Within DFT-r2SCAN, K6Fe2O5 in #8 is found to have a volume of 19.8 Å³ per atom.
Within r²SCAN+rVV10, Yb3O4Br in Cmcm is found to have a density of 9.26 g cm⁻³, a decomposition energy (negative if stable) of 57 meV per atom and a cohesive energy of 5.69 eV per atom. As measured, Yb3O4Br (phase not stated) has a density of 8.367 g/cm³.
Na4CoO3 in Cc was studied in DFT-PBE, where its volume equals 15.0 Å³ per atom. Experiment gives it a volume of 14.67 Å³/atom (diffraction).
Mn2SnBr6 in #58 was studied in r²SCAN+U+rVV10, where its largest altermagnetic splitting between spin-up and spin-down bands equals 0.22 eV, its average AM spin splitting equals 0.039 eV and its energy gain of the most stable altermagnetic configuration over the lowest non-altermagnetic one equals 0.8 meV per magnetic atom.
RaBiO3 in Fm-3m was studied in DFT-r2SCAN, where its magnetic moment per atom equals 0.00 μ_B/atom.
Within DFT-r2SCAN, NaBaNiH3 in #194 is found to have a density of 4.26 g cm⁻³, a decomposition energy (negative if stable) of 43 meV per atom and a cohesive energy of 2.83 eV per atom.
Cs4Ca4Br7Cl5 in #6 was studied in DFT-PBE, where its ΔHf equals -2.14 eV per atom.
Within DFT-r2SCAN, La2CdSb4 in #115 is found to have a density of 6.77 g cm⁻³, a cohesive energy of 3.66 eV per atom and an electronic density of states at the Fermi level N(EF) of 0.27 per eV per atom.
Y6NiC3 in P-3m1 was studied in DFT-r2SCAN, where its calculated bandgap equals 0.00 eV.
Within DFT-r2SCAN, Cs2Sr9S9 in #139 is found to have a volume of 33.2 Å³ per atom.
Within r²SCAN+rVV10, Na2CdCl4 in #122 is found to have a volume of 24.4 Å³ per atom.
MgNiO3 in R-3 (no spin) was studied in DFT-r2SCAN, where its calculated direct band gap equals 1.73 eV.
Within DFT-r2SCAN, ZrNiAs in #189 is found to have a density of 8.04 g cm⁻³, a decomposition energy (negative if stable) of 91 meV per atom, a cohesive energy of 5.28 eV per atom and an electronic density of states at the Fermi level N(EF) of 0.83 per eV per atom.
Within rVV10, ICl7 in #1 is found to have a density of 2.67 g cm⁻³.
Fe(OH)2F in C2 was studied in BEEF-vdW, where its density equals 3.17 g cm⁻³.
Within r²SCAN+U, CoRuCl6 in C2 is found to have a volume of 24.7 Å³ per atom.
SrHf2O4F2 in Immm was studied in r²SCAN+rVV10, where its ΔHf equals -3.78 eV per atom.
Within DFT-HSE06, Zn3As2 (zinc arsenide) in #137 is found to have a volume of 20.6 Å³ per atom. Measurements on Zn3As2 (Pn-3m) find a volume of 19.61 Å³/atom (diffraction).
Cs3Au3Sb2 in #64 was studied in DFT-r2SCAN, where its magnetic moment per atom equals 0.00 μ_B/atom.
Within DFT-PBE, V2Co3IrGa2 in #115 is found to have a volume of 12.6 Å³ per atom.
BiFeO3 in Pna21 was studied in DFT-r2SCAN, where its density equals 7.71 g cm⁻³ and its cohesive energy equals 4.57 eV per atom. As measured, BiFeO3 (R3c) has a density of 8.4 g/cm³.
Li3Co3Cr2O8 in #22 was studied in r²SCAN+U, where its magnetic moment per atom equals 0.00 μ_B/atom.
Within r²SCAN+rVV10, ThRuSe3 in #62 is found to have a modulus of rigidity (G) of 46.5 GPa and a Young modulus of 121 GPa.
Within DFT-r2SCAN, IrGe in #12 (no spin) is found to have a calculated bandgap of 0.00 eV. Measurements on IrGe (Pnma) find a band gap of 0 eV (a metal, no gap).
Within DFT-r2SCAN, RbPbPS4 in P212121 is found to have a ΔHf of -0.83 eV per atom.
Ba2NdFeO5 in #11 was studied in r²SCAN+U, where its ΔHf equals -2.83 eV per atom.
Within r²SCAN+rVV10, KLaTcO4 in P4/nmm is found to have a maximum atomic magnetic moment μ_max of 1.29 μ_B, a spontaneous magnetization of 0.00 T and a ferromagnetic stabilization energy relative to the lowest competing magnetic order of -127 meV per magnetic atom.
Within DFT-PBE, Pu2RuCd in P4/mmm is found to have a volume of 22.7 Å³ per atom.
ThAu2 in #191 was studied in DFT-r2SCAN, where its density equals 15.23 g cm⁻³, its decomposition energy (negative if stable) equals -62 meV per atom, its cohesive energy equals 5.04 eV per atom and its electronic density of states at the Fermi level N(EF) equals 0.53 per eV per atom.
AgMnCl4 in #148 was studied in r²SCAN+U, where its magnetic moment per atom equals 0.67 μ_B/atom.
cubic antiperovskite Ca3SbN was studied in AFQMC on cohesion (against r²SCAN+rVV10), where its cohesive energy correction ΔE_coh from AFQMC equals -0.36 eV per atom.
Li2MgPd3In2 in #160 was studied in r²SCAN+rVV10, where its volume equals 16.2 Å³ per atom.